Computed values

ordered CrS0.5Se0.5 in P4mm, no. 99 was studied in DFT-LDA, where its electronic density of states near the Fermi level (within about 0.2 eV) equals 0.882 states/eV per atom, its average electron speed at the Fermi level equals 2.253 10⁵ m/s, its near-EF spin polarization equals 40.53 % and its largest local magnetic moment (spin contribution) equals 0.303 μ_B.
baddeleyite (zirconia) (uniaxially strained by +2% along [010]) was studied in GGA-PBEsol, where its lattice parameter a equals 5.081 Å, its b-axis lattice constant equals 5.319 Å, its c equals 5.244 Å, its volumetric mass density equals 5.849 g/cm³, its mean distance to the closest neighbouring atom equals 2.089 Å and its shortest bond length from O to its first coordination sphere equals 2.056 Å. As measured, ZrO2 (P21/c) has a = 5.151, b = 5.212, c = 5.317 Å (high-resolution neutron powder diffraction, on the paper's own axes). As measured, unstrained ZrO2 (baddeleyite, P21/c) has a density of 5.82 g/cm³ (mineral).
Within PBE+U, Gd2Fe15Ga2C3 in R-3m is found to have a ΔHf of -0.12 eV/atom.
Within GGA-PBE, Pb2FeNbO6 in P4/mmm, no. 123 is found to have an electronic density of states near the Fermi level (within about 0.2 eV) of 0.229 states/eV per atom, a near-EF spin polarization of -47.93 % and a largest local magnetic moment (spin contribution) of 3.635 μ_B. Experimentally, PbFe0.5Nb0.5O3 (alloy, rhombohedral perovskite, R3) has an ordered moment of 2.55 μB (polycrystal, for Fe, 4.2 K, neutron diffraction).
Within GGA-PBEsol, LiPtCd2 in Fm-3m, no. 225 is found to have a mean distance to the closest neighbouring atom of 2.787 Å, a lattice parameter a of 6.436 Å and an average distance from the Cd site to its 8 nearest neighbors of 2.787 Å.
Within SevenNet-l3i5 (machine-learned potential), Li2SbNbO6 in P4/m, no. 83 is found to have an elastic modulus C44 of 66.17 GPa, a Poisson's ratio (Hill) of 0.234, a polycrystalline longitudinal sound velocity of 7.473 km/s, a transverse wave speed cT in a polycrystalline solid of 4.404 km/s and a Debye temperature ΘD from the average sound velocity of 641.1 K.
WS2 in P-3m1 was studied in DFT-LDA, where its electronic density of states near the Fermi level (within about 0.2 eV) equals 0.361 states/eV per atom, its average electron speed at the Fermi level equals 4.588 10⁵ m/s and its ΔE relative to 2H equals 297.7 meV per atom.
rhombohedral scandium fluoride in R-3c, no. 167 was studied in PET-OMat-S (machine-learned potential), where its volume equals 16.8 Å³ per atom. In experiments on ScF3 (Pm-3m), the volume is 16.15 Å³/atom (300 K, diffraction).
ordered MgTi0.5Hf0.5O3 in R3, no. 146 was studied in MACE-MPA-0 (machine-learned potential), where its lowest optical phonon frequency at Γ (imaginary shown as negative) equals 159.9 1/cm.
Within RPBE, a sheet of SnSSe (remark: without LO-TO splitting) is found to have a maximum zone-center phonon frequency (no LO-TO splitting) of 307 1/cm.
Pb2SnHgTe4 in P4/mmm, no. 123 ((110) biaxial strain, ε = +1.5%) was studied in PET-MAD-S 1.6 (machine-learned potential), where its elastic strain energy equals 4.054 meV per atom and its mean biaxial stress (tension positive) equals 1.260 GPa.
Within GGA-PBE, YAlO3 in C2/m is found to have a volumetric mass density of 4.508 g/cm³, a mean distance to the closest neighbouring atom of 1.978 Å, a lattice parameter a of 11.39 Å, a b-axis lattice constant of 3.187 Å, a c of 6.873 Å and a conventional unit cell angle β of 104.6 deg. Measurements on YAlO3 (orthorhombic, Pnma) find a density of 5.35 g/cm³ (single crystal, undoped).